DFT results

According to EAM (force field), Co4PdNi (P-6m2) has a G_Hill of 57.71 GPa, a Hill-averaged Young's modulus of 155.9 GPa, an elastic modulus C11 of 258.6 GPa, an elastic modulus C12 of 153.9 GPa, an elastic modulus C13 of 115.7 GPa and an elastic modulus C33 of 282.8 GPa. At the MACE-MPA-0 (machine-learned potential) level, NaZnSb (P4/nmm) (-1.5% biaxial strain in the (001) plane) shows an elastic strain energy of 1.984 meV per atom and an average in-plane stress (σxx + σyy)/2 (tensile > 0) of -0.844 GPa. In experiments on CuAlS2 (I-42d), the band gap is 3.49 eV (chalcopyrite, direct). At the mBEEF level, chalcopyrite CuAlS₂ (I4̄2d) shows a calculated E_gap of 2.51 eV. At the HSE06+D3 level, orthorhombic C₇BrF₄N (Pna2₁) (under 2 GPa pressure) shows a longest Br bond length in the first coordination shell of 1.849 angstrom and a ΔV/V0 of -12.36 %. Measurements on unstrained HfN (Fm-3m) find a volume of 11.53 Å³/atom (diffraction). According to PBEsol, hexagonal HfN (P6̄2m) ((0001) in-plane biaxial strain of +3%) has a cell volume per atom of 13.1 Å³/atom. At the r²SCAN level, trigonal In₂AlPAs₂ (P3m1) (under 6 GPa pressure) shows a hole effective mass mh* harmonically averaged over directions of 0.216 m_e. Experiment gives unstrained Zn2SiO4 (willemite, R-3) a band gap of 5.4 eV. At the LDA level, Zn2SiO4-V (Imma) (+1.5% biaxial strain in the (001) plane) shows a calculated minimum direct energy gap of 2.671 eV. Measurements on unstrained AlAs (F-43m) find a volume of 22.67 Å³/atom (diffraction). At the rVV10 level, WZ AlAs (uniaxial strain ε = +1% along [0001]) shows a cell volume per atom of 24.1 Å³/atom. At the r²SCAN level, rhombohedral Cs₂K₂ZnBi₂ (R3̄m) shows a G_Hill of 5.76 GPa, a Hill-averaged Young's modulus of 14.68 GPa, an elastic modulus C11 of 19.73 GPa, an elastic modulus C12 of 7.54 GPa and an elastic modulus C13 of 3.60 GPa. According to MACE-MPA-0 (machine-learned potential), trigonal W₂Ir₃Ru₃ (P3̄m1) has an E_f of -0.24 eV atom⁻¹. According to optPBE-vdW, Y2Cu3Al (R-3m) has a cell volume per atom of 18.1 Å³/atom. According to DD-r²SCANH, 1T-PtS2 (P-3m1) (+6.75% shear strain between [11-20] and [0001]) has a calculated minimum direct energy gap of 1.257 eV. Experiment gives unstrained ScVO4 (I41/amd) a volume of 11.72 Å³/atom (diffraction). According to vdW-DF3-opt2, zircon ScVO₄ (uniaxial strain ε = -3.6% along [001]) has a cell volume per atom of 11.6 Å³/atom. According to LDA, Cu2BaNb2O7 (I4/mmm) has an E_f of -2.49 eV atom⁻¹. At the SevenNet-0 (machine-learned potential) level, FeMnPtAu5 (Pmm2) (remark: doubtful: it relaxed to a cell whose proportions differ from the given one's by over 8%) shows a cell volume per atom of 16.6 Å³/atom. At the SCAN0 level, InAsO4 (C2221) shows a calculated E_gap of 5.45 eV. Experimentally, PuBr3 (Cmcm) has a formation enthalpy of -187.7 kcal/mol, or -2.035 eV/atom (298 K). According to PBEsol, hexagonal PuBr₃ (P6₃/m) has an E_f of -1.74 eV atom⁻¹. At the PBEsol+SOC level, hexagonal EuNi₅ (P6/mmm) shows a calculated E_gap of 0.00 eV. At the MGGAC level, trigonal SrVAsO₆ (P312) shows a conduction-band effective mass of 1.19 m_e. At the non-SCC DFTB+LJ (tight binding) level, triclinic C₃₀H₁₂O₄ (P1̄) (under 2 GPa pressure) (remark: doubtful) shows a hole effective mass mh* harmonically averaged over directions of 4.405 m_e. At the PBEsol level, rhombohedral LaYAl₂O₆ (R32) shows a hole effective mass mh* harmonically averaged over directions of 0.992 m_e. According to r²SCAN, trigonal Ni₄In₃Sn₂Sb (P3m1) ((0001) in-plane biaxial strain of -2.4%) has a strain perpendicular to the (0001) plane of 2.581 %. According to HSE06+D3, orthorhombic CSe₂ (Pbcn) has an energy relative to the P42/mnm phase of -5.77 meV per atom. According to PBEsol, chalcopyrite MgGeP₂ (under 1.5 GPa pressure) has a cell volume per atom of 21.6 Å³/atom.